Calculated properties

With PET-OMat-S (machine-learned potential), we obtain for AlGaInP3 in P3m1 (constrained to the InGaAlAs3 lattice) a bulk modulus B0 of 38 GPa.
Calculations on SnSi5 in P3m1 (on the lattice of GeSi5) with PET-OMat-S (machine-learned potential) yield a bulk modulus B0 of 103 GPa.
Calculations on InP in R-3m with PBE+D3 yield a bulk modulus B0 of 56 GPa. In experiments on InP (F-43m), the bulk modulus is 71 GPa (from measured elastic constants).
With optB88-vdW, we obtain for rock-salt TiC in Fm-3m a bulk modulus B0 of 254 GPa. Experiment gives it a bulk modulus of 242 GPa (rock-salt).
Calculations on TaHfSi2 in P4/mmm with DFT (LDA) yield a bulk modulus B0 of 156 GPa.
With PET-OMat-S (machine-learned potential), we obtain for MgHgBa2O4 in P4/mmm a bulk modulus B0 of 51 GPa.
With GFN1-xTB (tight binding), we obtain for 4H-Ge in P63/mmc a bulk modulus B0 of 70 GPa. In experiments on Ge (diamond cubic, Fd-3m), the bulk modulus is 77 GPa.
Calculations on SnPbS2 in P4/mmm (constrained to the PbSnSe2 lattice) with DFT (LDA) yield a bulk modulus B0 of 41 GPa.
Calculations on Cu3Au-type Ir3Ta with vdW-DF-cx yield a bulk modulus B0 of 360 GPa.
With rev-vdW-DF2, we obtain for CdTe a bulk modulus B0 of 37 GPa. Measurements on CdTe (F-43m) find a bulk modulus of 42.4 GPa (zincblende).
With SevenNet-0 (machine-learned potential), we obtain for HfZrN2 in P-6m2 a bulk modulus B0 of 257 GPa.
With PET-OMAD-S (machine-learned potential), we obtain for TiNbN2 in P-6m2 a bulk modulus B0 of 275 GPa.